Computed values

Boltzmann equation in r2SCAN+U gives Ba4Mn3O10 [Cmce] (remark: without scattering by spins) a ratio of the best direction's lattice thermal conductivity to the worst's at 300 K by the Boltzmann equation in r2SCAN+U of 1.69, a lattice thermal conductivity in its worst direction at 300 K by the Boltzmann equation in r2SCAN+U of 2.27 W/(m K) and a mean lattice thermal conductivity in r2SCAN+U at 300 K of 3.00 W/(m K).
Boltzmann equation in r2SCAN+U gives CaMg14VO16 [P4/mmm] (remark: without scattering by spins) a ratio of the best direction's lattice thermal conductivity to the worst's at 300 K by the Boltzmann equation in r2SCAN+U of 1.02, a lattice thermal conductivity in its worst direction at 300 K by the Boltzmann equation in r2SCAN+U of 24.12 W/(m K) and a mean lattice thermal conductivity in r2SCAN+U at 300 K of 24.4 W/(m K).
Boltzmann equation in r2SCAN+U predicts that MgV4O10 [P-1] (remark: without scattering by spins) has a ratio of the best direction's lattice thermal conductivity to the worst's at 300 K by the Boltzmann equation in r2SCAN+U of 1.52, a lattice thermal conductivity in its worst direction at 300 K by the Boltzmann equation in r2SCAN+U of 6.98 W/(m K) and a mean lattice thermal conductivity in r2SCAN+U at 300 K of 9.00 W/(m K).
Boltzmann equation in r2SCAN+U predicts that SrV2O5 [Pmmn] (remark: without scattering by spins) has a ratio of the best direction's lattice thermal conductivity to the worst's at 300 K by the Boltzmann equation in r2SCAN+U of 2.19, a lattice thermal conductivity in r2SCAN+U at 300 K in the worst direction of 4.57 W/(m K) and a mean lattice thermal conductivity at 300 K by the Boltzmann equation in r2SCAN+U of 7.23 W/(m K).
Boltzmann equation in r2SCAN+U predicts that ZnMnFe4O8 [F-43m] (remark: without scattering by spins) has a ratio of the best direction's lattice thermal conductivity to the worst's at 300 K by the Boltzmann equation in r2SCAN+U of 1.00, a lattice thermal conductivity in its worst direction at 300 K by the Boltzmann equation in r2SCAN+U of 17.92 W/(m K), a mean lattice thermal conductivity at 300 K by the Boltzmann equation in r2SCAN+U of 17.92 W/(m K) and a mean lattice thermal conductivity in r2SCAN+U at 300 K in grains of 50 nm of 6.0 W/(m K).
Boltzmann equation in r2SCAN+U predicts that BiMnVO5 [P-1] (remark: without scattering by spins) has a ratio of the best direction's lattice thermal conductivity to the worst's at 300 K by the Boltzmann equation in r2SCAN+U of 1.64, a lattice thermal conductivity in its worst direction at 300 K by the Boltzmann equation in r2SCAN+U of 2.37 W/(m K) and a mean lattice thermal conductivity in r2SCAN+U at 300 K of 3.27 W/(m K).
Boltzmann equation in r2SCAN+U gives delafossite CuFeO2 [R-3m] (remark: without scattering by spins) a ratio of the best direction's lattice thermal conductivity to the worst's at 300 K by the Boltzmann equation in r2SCAN+U of 1.90, a lattice thermal conductivity in its worst direction at 300 K by the Boltzmann equation in r2SCAN+U of 17.14 W/(m K) and a mean lattice thermal conductivity at 300 K by the Boltzmann equation in r2SCAN+U of 22.28 W/(m K). When it is measured, the thermal conductivity is 6 W/(m K) (304 K).
Boltzmann equation in r2SCAN+U gives ZnNi2O4 [I41/a] (remark: without scattering by spins) a ratio of the best direction's lattice thermal conductivity to the worst's at 300 K by the Boltzmann equation in r2SCAN+U of 1.06, a lattice thermal conductivity in its worst direction at 300 K by the Boltzmann equation in r2SCAN+U of 21.54 W/(m K) and a mean lattice thermal conductivity in r2SCAN+U at 300 K of 22.0 W/(m K).
Boltzmann equation in r2SCAN+U predicts that CaNiGe2O6 [C2/c] (remark: without scattering by spins) has a ratio of the best direction's lattice thermal conductivity to the worst's at 300 K by the Boltzmann equation in r2SCAN+U of 1.60, a lattice thermal conductivity in its worst direction at 300 K by the Boltzmann equation in r2SCAN+U of 4.61 W/(m K) and a mean lattice thermal conductivity in r2SCAN+U at 300 K of 5.77 W/(m K).
Boltzmann equation in r2SCAN+U gives MnTa2O6 [P42/mnm] (remark: without scattering by spins) a ratio of the best direction's lattice thermal conductivity to the worst's at 300 K by the Boltzmann equation in r2SCAN+U of 1.09, a lattice thermal conductivity in its worst direction at 300 K by the Boltzmann equation in r2SCAN+U of 6.20 W/(m K) and a mean lattice thermal conductivity in r2SCAN+U at 300 K of 6.59 W/(m K).
Boltzmann equation in r2SCAN+U predicts that CuNb2O6 [Pbcn] (remark: without scattering by spins) has a ratio of the best direction's lattice thermal conductivity to the worst's at 300 K by the Boltzmann equation in r2SCAN+U of 1.54, a lattice thermal conductivity in its worst direction at 300 K by the Boltzmann equation in r2SCAN+U of 3.32 W/(m K), a mean lattice thermal conductivity at 300 K by the Boltzmann equation in r2SCAN+U of 4.47 W/(m K) and a mean lattice thermal conductivity in r2SCAN+U at 300 K in grains of 50 nm of 3.2 W/(m K).
Boltzmann equation in r2SCAN+U gives NaCrGe2O6 pyroxene (remark: without scattering by spins) a ratio of the best direction's lattice thermal conductivity to the worst's at 300 K by the Boltzmann equation in r2SCAN+U of 1.55, a lattice thermal conductivity in its worst direction at 300 K by the Boltzmann equation in r2SCAN+U of 3.67 W/(m K) and a mean lattice thermal conductivity in r2SCAN+U at 300 K of 4.45 W/(m K).
Boltzmann equation in r2SCAN+U predicts that AlCrW2O8 [P2/c] (remark: without scattering by spins) has a ratio of the best direction's lattice thermal conductivity to the worst's at 300 K by the Boltzmann equation in r2SCAN+U of 1.24, a lattice thermal conductivity in its worst direction at 300 K by the Boltzmann equation in r2SCAN+U of 8.94 W/(m K) and a mean lattice thermal conductivity in r2SCAN+U at 300 K of 9.71 W/(m K).
Boltzmann equation in r2SCAN+U predicts that Li5Ni2(PO4)3 [P-1] (remark: without scattering by spins) has a ratio of the best direction's lattice thermal conductivity to the worst's at 300 K by the Boltzmann equation in r2SCAN+U of 1.29, a lattice thermal conductivity in its worst direction at 300 K by the Boltzmann equation in r2SCAN+U of 1.54 W/(m K) and a mean lattice thermal conductivity in r2SCAN+U at 300 K of 1.73 W/(m K).
Boltzmann equation in r2SCAN+U gives Fe2O(PO4) [C2/c] (remark: without scattering by spins) a ratio of the best direction's lattice thermal conductivity to the worst's at 300 K by the Boltzmann equation in r2SCAN+U of 1.45, a lattice thermal conductivity in its worst direction at 300 K by the Boltzmann equation in r2SCAN+U of 3.37 W/(m K) and a mean lattice thermal conductivity in r2SCAN+U at 300 K of 4.28 W/(m K).
Boltzmann equation in r2SCAN+U predicts that Cu2NiO3 [Pmmn] (remark: without scattering by spins) has a ratio of the best direction's lattice thermal conductivity to the worst's at 300 K by the Boltzmann equation in r2SCAN+U of 1.63, a lattice thermal conductivity in its worst direction at 300 K by the Boltzmann equation in r2SCAN+U of 15.59 W/(m K) and a mean lattice thermal conductivity in r2SCAN+U at 300 K of 20.36 W/(m K).
Boltzmann equation in r2SCAN+U gives Na4CuO3 [Cc] (remark: without scattering by spins) a ratio of the best direction's lattice thermal conductivity to the worst's at 300 K by the Boltzmann equation in r2SCAN+U of 1.23, a lattice thermal conductivity in its worst direction at 300 K by the Boltzmann equation in r2SCAN+U of 1.03 W/(m K), a mean lattice thermal conductivity at 300 K by the Boltzmann equation in r2SCAN+U of 1.14 W/(m K) and a mean lattice thermal conductivity in r2SCAN+U at 300 K in grains of 50 nm of 1.1 W/(m K).
Boltzmann equation in r2SCAN+U predicts that NiAu2GeO4 [P2/m] (remark: without scattering by spins) has a ratio of the best direction's lattice thermal conductivity to the worst's at 300 K by the Boltzmann equation in r2SCAN+U of 1.62, a lattice thermal conductivity in its worst direction at 300 K by the Boltzmann equation in r2SCAN+U of 14.72 W/(m K) and a mean lattice thermal conductivity in r2SCAN+U at 300 K of 19.2 W/(m K).
Boltzmann equation in r2SCAN+U gives ScMoO2 [C2/c] (remark: without scattering by spins) a ratio of the best direction's lattice thermal conductivity to the worst's at 300 K by the Boltzmann equation in r2SCAN+U of 1.38, a lattice thermal conductivity in its worst direction at 300 K by the Boltzmann equation in r2SCAN+U of 20.27 W/(m K) and a mean lattice thermal conductivity in r2SCAN+U at 300 K of 23.2 W/(m K).
Boltzmann equation in r2SCAN+U predicts that LaBi3Ni4O12 [P1] (remark: without scattering by spins) has a ratio of the best direction's lattice thermal conductivity to the worst's at 300 K by the Boltzmann equation in r2SCAN+U of 1.31, a lattice thermal conductivity in its worst direction at 300 K by the Boltzmann equation in r2SCAN+U of 1.77 W/(m K), a mean lattice thermal conductivity at 300 K by the Boltzmann equation in r2SCAN+U of 1.99 W/(m K) and a mean lattice thermal conductivity in r2SCAN+U at 300 K in grains of 20 nm of 1.22 W/(m K).
Boltzmann equation in r2SCAN+U gives CrVMoO7 [P-1] (remark: without scattering by spins) a ratio of the best direction's lattice thermal conductivity to the worst's at 300 K by the Boltzmann equation in r2SCAN+U of 1.51, a lattice thermal conductivity in its worst direction at 300 K by the Boltzmann equation in r2SCAN+U of 2.06 W/(m K) and a mean lattice thermal conductivity in r2SCAN+U at 300 K of 2.50 W/(m K).
Boltzmann equation in r2SCAN+U predicts that ZrVO4 [P2/c] (remark: without scattering by spins) has a ratio of the best direction's lattice thermal conductivity to the worst's at 300 K by the Boltzmann equation in r2SCAN+U of 1.74, a lattice thermal conductivity in its worst direction at 300 K by the Boltzmann equation in r2SCAN+U of 6.12 W/(m K) and a mean lattice thermal conductivity in r2SCAN+U at 300 K of 8.71 W/(m K).
Boltzmann equation in r2SCAN+U gives FeAs2O6 [P-31m] (remark: without scattering by spins) a ratio of the best direction's lattice thermal conductivity to the worst's at 300 K by the Boltzmann equation in r2SCAN+U of 2.37, a lattice thermal conductivity in r2SCAN+U at 300 K in the worst direction of 9.29 W/(m K) and a mean lattice thermal conductivity at 300 K by the Boltzmann equation in r2SCAN+U of 17.32 W/(m K).
Boltzmann equation in r2SCAN+U predicts that Mg30CdCoO32 [P4/mmm] (remark: without scattering by spins) has a ratio of the best direction's lattice thermal conductivity to the worst's at 300 K by the Boltzmann equation in r2SCAN+U of 1.02, a lattice thermal conductivity in its worst direction at 300 K by the Boltzmann equation in r2SCAN+U of 21.96 W/(m K) and a mean lattice thermal conductivity in r2SCAN+U at 300 K of 22.1 W/(m K).
Boltzmann equation in r2SCAN+U predicts that Mn5VO8 [P-1] (remark: without scattering by spins) has a ratio of the best direction's lattice thermal conductivity to the worst's at 300 K by the Boltzmann equation in r2SCAN+U of 1.18, a lattice thermal conductivity in its worst direction at 300 K by the Boltzmann equation in r2SCAN+U of 3.44 W/(m K) and a mean lattice thermal conductivity in r2SCAN+U at 300 K of 3.80 W/(m K).
Boltzmann equation in r2SCAN+U predicts that Ni4TiGeO8 [F-43m] (remark: without scattering by spins) has a ratio of the best direction's lattice thermal conductivity to the worst's at 300 K by the Boltzmann equation in r2SCAN+U of 1.00, a lattice thermal conductivity in its worst direction at 300 K by the Boltzmann equation in r2SCAN+U of 26.38 W/(m K) and a mean lattice thermal conductivity in r2SCAN+U at 300 K of 26.4 W/(m K).
Boltzmann equation in r2SCAN+U predicts that CuMnO2 [C2/m] (remark: without scattering by spins) has a ratio of the best direction's lattice thermal conductivity to the worst's at 300 K by the Boltzmann equation in r2SCAN+U of 3.05, a lattice thermal conductivity in its worst direction at 300 K by the Boltzmann equation in r2SCAN+U of 10.23 W/(m K) and a mean lattice thermal conductivity in r2SCAN+U at 300 K of 23.36 W/(m K).
Boltzmann equation in r2SCAN+U gives Co2FeO4 [Imma] (remark: without scattering by spins) a ratio of the best direction's lattice thermal conductivity to the worst's at 300 K by the Boltzmann equation in r2SCAN+U of 1.05, a lattice thermal conductivity in its worst direction at 300 K by the Boltzmann equation in r2SCAN+U of 31.02 W/(m K), a mean lattice thermal conductivity at 300 K by the Boltzmann equation in r2SCAN+U of 31.71 W/(m K) and a mean lattice thermal conductivity in r2SCAN+U at 300 K in grains of 50 nm of 9.7 W/(m K).
Boltzmann equation in r2SCAN+U gives CrZr2O6 [P-1] (remark: without scattering by spins) a ratio of the best direction's lattice thermal conductivity to the worst's at 300 K by the Boltzmann equation in r2SCAN+U of 1.49, a lattice thermal conductivity in its worst direction at 300 K by the Boltzmann equation in r2SCAN+U of 6.92 W/(m K) and a mean lattice thermal conductivity in r2SCAN+U at 300 K of 8.78 W/(m K).
Boltzmann equation in r2SCAN+U predicts that pyrochlore Lu2Mn2O7 (remark: without scattering by spins) has a ratio of the best direction's lattice thermal conductivity to the worst's at 300 K by the Boltzmann equation in r2SCAN+U of 1.00, a lattice thermal conductivity in its worst direction at 300 K by the Boltzmann equation in r2SCAN+U of 4.39 W/(m K) and a mean lattice thermal conductivity in r2SCAN+U at 300 K of 4.39 W/(m K).
Boltzmann equation in r2SCAN+U predicts that CrHf2O6 [P-1] (remark: without scattering by spins) has a ratio of the best direction's lattice thermal conductivity to the worst's at 300 K by the Boltzmann equation in r2SCAN+U of 1.61, a lattice thermal conductivity in its worst direction at 300 K by the Boltzmann equation in r2SCAN+U of 9.38 W/(m K) and a mean lattice thermal conductivity in r2SCAN+U at 300 K of 12.2 W/(m K).
Boltzmann equation in r2SCAN+U gives Sr2VCl6 [P21/c] (remark: without scattering by spins) a ratio of the best direction's lattice thermal conductivity to the worst's at 300 K by the Boltzmann equation in r2SCAN+U of 1.42, a lattice thermal conductivity in its worst direction at 300 K by the Boltzmann equation in r2SCAN+U of 0.81 W/(m K) and a mean lattice thermal conductivity in r2SCAN+U at 300 K of 0.95 W/(m K).